First-principles data

TaNbRu2 (P4/mmm), (110) surface, 4.3 Å film
functional: PBEsol
surface energy: 2.6 J/m²

(1 1 0)-oriented In surface (No. 225), film thickness 6.8 Å
functional: BLYP
surface energy: 0.2 J/m²
lab value: In (phase not stated): mean surface energy 0.674 J/m² (high temperature, printed temperature unit doubtful)

(1 1 0)-oriented W3V2 surface (No. 12), film thickness 12.3 Å
functional: optB88-vdW
remark: doubtful: it includes the strain energy of another functional's geometry
surface energy: 3.5 J/m²

(0 0 1)-oriented sodalite-type MgO surface, film thickness 6.6 Å
functional: PBE
ionization energy: 4.2 eV
lab value: MgO (Fm-3m): ionisation energy 6.7 eV (MIES)

ferroelectric LiTaO3 (R3c), neutral H interstitial, 40-atom cell, from the pure elements
functional: r2SCAN+rVV10
remark: doubtful: it includes the strain energy of another functional's geometry
formation energy: 1.6 eV

(1 0 0)-oriented orthorhombic NiTiSi surface, film thickness 12.2 Å
functional: LDA
remark: doubtful: it includes the strain energy of another functional's geometry
surface energy: 3.1 J/m²

Ti4C3N (R-3m), S substituting for N, 1 in 4
functional: PBEsol
substitution energy: 2.2 eV

skutterudite Os4LaP12, antimony at the phosphorus position (Sb_{P}), 1 out of 24
functional: MACE-MPA-0 (machine-learned potential)
substitution energy: 1.6 eV

(10-10)-oriented FePt surface (No. 166), film thickness 4.7 Å
functional: PBE
density of states within about 0.2 eV of the Fermi level: 0.949 states/eV per atom
spin polarisation near the Fermi level: -57.60 %
largest spin moment on one atom: 3.055 μB

GaInSe2 (No. 186), isolated sheet, 1-layer
functional: optB86b-vdW
remark: doubtful
ionization energy: 6.0 eV

(1 1 0)-oriented chalcopyrite MgSiN2 surface, film thickness 9.8 Å
functional: PBE
remark: doubtful: it includes the strain energy of another functional's geometry
surface energy: 2.1 J/m²

(1 0 0)-oriented Cd3SSeTe surface (No. 44), film thickness 8.9 Å
functional: PBE
electron affinity: 4.3 eV

(0 1 0)-oriented AgAu2Pt3 surface (No. 38), film thickness 8.3 Å
functional: BLYP
remark: doubtful: it includes the strain energy of another functional's geometry
surface energy: 0.9 J/m²

(11-20)-oriented SiGe surface (No. 156), H-capped slab of thickness 3.9 Å
functional: HSE06
electron affinity: 2.6 eV

(1 1 0)-oriented CaC2-I surface, film thickness 13.5 Å
functional: HSE06@PBE
ionization energy: 5.8 eV

beta-Ga2O3 (C2/m)
functional: PBE
volume: 11 Å³ per atom
lab value: volume 10.44 Å³/atom (273 K, diffraction)